DFT results

formula; symmetry; functional; remark; result; expt.
Ce3Ga3Ge2O10S3; P-62c, No. 190; PBEsol; -; spin moment of Ce 0.90 μB; -
Nb5Ga3; I4/mcm; revPBE; -; formation energy -0.33 eV per atom; formation enthalpy -212 kJ/mol (powder, high-temperature direct synthesis calorimetry)
I3PbTl; Cmcm, No. 63; revPBE+D3; D3 may have made this false; "lattice constant a 4.656 Å; lattice constant b 14.986 Å; lattice constant c 12.130 Å"; a = 4.625, b = 14.885, c = 11.857 Å (diffraction, on the paper's own axes)
euclase (AlBeHO5Si); -; B3LYP; -; formation energy -2.81 eV per atom; formation enthalpy -2533 kJ/mol (euclase, 298 K)